[HISS] CaInAlF6 [P312]: calculated band gap = 5.5 eV
[PBEsol] Mg2In3GaO8 [R-3m, no. 166]: calculated band gap = 2.0 eV
[HSE06] Li2NbPO6 [R-3]: calculated band gap = 4.8 eV
[TPSS] CuInTe2 [R3m]: calculated band gap = 0.0 eV; vs expt.: CuInTe2 (I-42d): band gap = 1.06 eV
[HSE06] TaRhIr2 [P4/mmm, no. 123]: calculated band gap = 0.0 eV
[r²SCAN] MgCuZn2 [I4/mmm, no. 139]: calculated band gap = 0.0 eV
[rMS-RPBEl] Mn3Cu [Pm-3m, no. 221]: calculated band gap = 0.0 eV
[r²SCAN] RbMgAs [P4/nmm, no. 129], using the RbMgP cell parameters: calculated band gap = 1.9 eV
[HSE06] CaZr2Ni2 [I4/mmm]: calculated band gap = 0.0 eV
[GW (G₀W₀@HSE06)] Cr2P2O7 [C2/m] (remark: not the ground state): calculated band gap = 5.5 eV
[AM05] TiV2MoS6 [R3, no. 146]: calculated band gap = 0.0 eV
[r2SCAN+SOC] In2GaAlAs3P [Cm], -2% biaxial strain in the (001) plane: calculated band gap = 0.9 eV
[r2SCAN+rVV10] beta-BaHfP2O8, (0001) biaxial strain, ε = +1.5%: calculated band gap = 4.9 eV
[HSE06] Ta3Ru [Fm-3m, no. 225], using the Ta3Nb cell parameters: calculated band gap = 0.0 eV
[HSE06] HfTaAl [Ima2]: calculated band gap = 0.0 eV
[DD-r2SCANH+SOC] Sr2CdBi2 [Cmc21, no. 36]: calculated band gap = 0.2 eV
[HSE06] Sn6S2Se3Te [P2/m, no. 10]: calculated band gap = 0.0 eV
[PBEsol] In4AlAs3Sb2 [R3m, no. 160], (0001) biaxial strain, ε = -1.5%: calculated band gap = 0.0 eV
[LDA] 4H-SnS2: calculated band gap = 1.1 eV; vs expt.: band gap = 2.22 eV (4-layer polytype, optical absorption)
[PBEsol] In2S2Se [Imm2, no. 44] (remark: doubtful: the gap is so narrow that the bands may be crossed or inverted): calculated band gap = 0.1 eV
[rVV10] SnPtS2Se2 [C2/m, no. 12], +1.6% strain applied along the [001] axis (remark: doubtful: the gap is so narrow that the bands may be crossed or inverted): calculated band gap = 0.1 eV
[LAK] Ba3OS2 [P-3m1], +1.6% uniaxial strain along [1-100]: calculated band gap = 2.6 eV
[r²SCAN] Ta2ZnAl [I4/mmm, no. 139], using the Ta2AuAl cell parameters: calculated band gap = 0.0 eV
[HSE06] Zr8Co2NiPt [P422, no. 89]: calculated band gap = 0.0 eV
[PBEsol] Cs2K2ZnP2 [R-3m, no. 166]: calculated band gap = 1.0 eV
[PBEsol+D3] GaAl2N3 [P3m1, no. 156], under uniaxial strain of -3% in the [0001] direction, other dimensions fixed: calculated band gap = 3.0 eV; vs expt.: GaAl2N3 (alloy, P63mc): band gap = 4.87 eV (film, optical transmittance and reflectance)
[HSE06] Mg3Zn5S5Te3 [P3m1, no. 156]: calculated band gap = 1.4 eV
[HSE06] rutile TiO2 [P42/mnm, no. 136]: calculated band gap = 3.4 eV; vs expt.: band gap = 3.05 eV (rutile, approximate)
[r2SCAN+D3(BJ)] Cs2GeF2Cl4 [I4/mmm, no. 139], P = 1 GPa: calculated band gap = 3.4 eV
[PBEsol] Sr3TiAl2O9 [P-3m1, no. 164], (0001) biaxial strain, ε = -1%: calculated band gap = 0.0 eV
[HSE06] TiRh5 [Cmmm, no. 65], P = 15 GPa: calculated band gap = 0.0 eV
[HSEsol] ordered AlAs0.2Sb0.8 [Imm2, no. 44], using the Ga5AsSb4 cell parameters: calculated band gap = 1.5 eV